Simulation summary

Sr3HfTi2O9 (space group P4/mmm) by LAK => orientationally averaged effective hole mass (harmonic average) 1.293 m0
Sn2GeSiO8 (space group C2), -1.5% uniaxial strain along [100] by RPBE => calculated E$_{g}$ 2.40 eV
ordered Mg$_{0.5}$Zn$_{0.5}$HfO$_{3}$ (space group Pmc2$_{1}$) by HSE06@PBE => calculated smallest valence-to-conduction band gap at the same k-point 5.155 eV
wurtzite gallium(III) nitride by PET-MAD-S 1.6 (machine-learned potential) => C$_{44}$ 94.10 GPa, isotropic Poisson ratio (VRH) 0.257, Vickers hardness H$_{V}$ from an empirical formula 16.52 GPa, aggregate compressional wave velocity V$_{P}$ 7.396 km s⁻¹, v$_{t}$ (polycrystal) 4.230 km s⁻¹, Debye temperature (elastic) 622.2 K; vs expt.: C44 105 GPa (single crystal, 300 K), Poisson's ratio 0.183 (298 K), Knoop hardness 10.8 GPa (wurtzite, 300 K), longitudinal speed of sound 8 km/s (wurtzite), transverse speed of sound 4.44 km/s (from the single-crystal elastic constants), Debye temperature 600 K (298 K)
NiCo$_{4}$Ge (space group P-6m2), under an applied pressure of 5 GPa by r²SCAN => ΔV/V -2.439 %
PbSnGe$_{2}$ (space group P-4m2), uniaxial [001] strain of -2% by GGA-PBE (remark: doubtful: it includes the strain energy of another functional's geometry) => ΔE vs. the undeformed cell 4.933 meV/atom
AlB$_{3}$P$_{4}$ (space group Imm2) by LDA => volume 16.9 Å³/atom
Cr$_{2}$RbKO$_{3}$ (space group R-3m), under an applied pressure of 3 GPa by GGA-PBE (remark: doubtful) => highest spin magnetic moment among all atomic sites 2.375 μB
InSb (indium(III) antimonide) (space group P4/mmm), P4/mmm before relaxation by GGA-PBE => calculated E$_{g}$ 0.00 eV; vs expt.: InSb (cubic, F-43m): band gap 0.18 eV (300 K)
rock-salt MgS (space group Fm-3m), +1% biaxial strain in the (001) plane by LDA => volume 17.2 Å³/atom; vs expt.: unstrained MgS (Fm-3m): volume 17.61 Å³/atom (diffraction)
cinnabar-type mercuric telluride by LDA+SOC => bulk modulus K 38 GPa; vs expt.: HgTe (zincblende, F-43m): bulk modulus 43 GPa
PbSn$_{3}$O$_{4}$ (space group Cm) by rev-vdW-DF2 => formation enthalpy -1.31 eV/atom
NaLiHg (space group P-6m2) by SevenNet-0 (machine-learned potential) (remark: without LO-TO splitting) => maximum zone-center phonon frequency (no LO-TO splitting) 258 1/cm
Bi$_{2}$Te$_{2}$Se, ultrathin sheet, in-plane strain: +1.6%, biaxial by GGA-PBEsol (remark: without LO-TO splitting) => maximum zone-center phonon frequency (no LO-TO splitting) 154 1/cm
Sn$_{2}$SiS$_{4}$ (space group P2$_{1}$/c), +4.5% axial strain along [010] at fixed cross-section by HSE06@PBE => calculated smallest valence-to-conduction band gap at the same k-point 2.807 eV; vs expt.: unstrained Sn2SiS4 (monoclinic, P21/c): band gap 2.0 eV
ordered W$_{0.75}$Mo$_{0.25}$Se$_{2}$ (space group Pmm2), under an applied pressure of 3 GPa by GFN1-xTB (tight binding) => volume 18.1 Å³/atom
Cu$_{2}$SrB$_{2}$O$_{6}$ (space group I4/mcm), +2% equibiaxial strain in (100) by mBJ (remark: not the ground state; doubtful) => highest spin magnetic moment among all atomic sites 0.754 μB
NiCoFe (space group Imm2), +3% equibiaxial strain in (001) by GGA-PBEsol => magnetic moment per atom 1.65 μB/atom; vs expt.: unstrained Fe0.3333Co0.3333Ni0.3333 (alloy, Fm-3m): saturation moment per atom 1.7 μB (5 K, SQUID magnetometry)
ordered Cd$_{0.5}$Hg$_{0.5}$S$_{0.5}$Se$_{0.5}$ (space group P3m1) by GGA-PBE (remark: without LO-TO splitting) => maximum zone-center phonon frequency (no LO-TO splitting) 240 1/cm
wurtzite indium(III) nitride by GGA-PBE => G$_{VRH}$ 52.97 GPa, modulus of elasticity (Hill average) 138.7 GPa, C$_{11}$ 199.3 GPa, C$_{12}$ 93.05 GPa, C$_{13}$ 75.29 GPa, C$_{33}$ 206.4 GPa; vs expt.: C12 104 GPa (wurtzite, 300 K); InN (P63mc): C11 225 GPa (film, grazing-incidence inelastic x-ray scattering), C13 108 GPa (film, grazing-incidence inelastic x-ray scattering), C33 265 GPa (film, grazing-incidence inelastic x-ray scattering)
ZnAg$_{3}$ (space group Pm-3m) by GGA-PBE (remark: doubtful) => density of states within about 0.2 eV of the Fermi energy 0.265 states/eV per atom
BiAgGe$_{2}$P$_{4}$ (space group I-4), -1% equibiaxial strain in (001) by SevenNet-0 (machine-learned potential) => volume 23.8 Å³/atom
AlNbO$_{4}$ (aluminium niobate) (space group Cmmm), uniaxial [001] strain of +1% by HSE06@PBE => calculated smallest valence-to-conduction band gap at the same k-point 3.508 eV
NaAgNi2O3 (space group P212121) by PBE+U => magnetic moment per atom 0.00 μB/atom
InCuNi (space group P3m1) by SevenNet-0 (machine-learned potential) => lowest zone-centre optic mode frequency (negative when imaginary) 55.81 1/cm
ordered Zr$_{0.5}$Ti$_{0.5}$Ni (space group Pm) by r²SCAN (remark: doubtful: it includes the strain energy of another functional's geometry) => formation enthalpy -0.39 eV/atom
GeSSe, ultrathin sheet, in-plane strain: +2%, biaxial by HSE (remark: doubtful) => CBM depth below vacuum 5.87 eV
BaPbZr2O6 (space group Pmm2), -3% biaxial strain in the (001) plane by vdW-DF (remark: doubtful) => orientationally averaged effective hole mass (harmonic average) 1.614 m0
W$_{6}$Ta (space group I4/mmm), (001) biaxial strain, ε$_{∥}$ = +1.5%, ε$_{⊥}$ = 0 by PET-MAD-S 1.6 (machine-learned potential) => ΔE vs. the undeformed cell 11.40 meV/atom, mean in-plane normal stress in the tension-positive convention 7.302 GPa
BeCl$_{2}$ (beryllium chloride) (space group P3$_{1}$21) by GGA-PBE (remark: without LO-TO splitting) => maximum zone-center phonon frequency (no LO-TO splitting) 585 1/cm
In4Te2SeS (space group P3m1), +1.5% biaxial strain in the (0001) plane, other dimensions held by PBE+D3(BJ) => average nearest-neighbor distance ⟨d$_{NN}$⟩ 2.733 Å, shortest Se–neighbor distance in the first coordination shell 2.696 Å, maximum first-shell bond length around selenium 2.696 Å
ZnSnO$_{2}$ (space group P-4m2) by GGA-PBE => volume 15.7 Å³/atom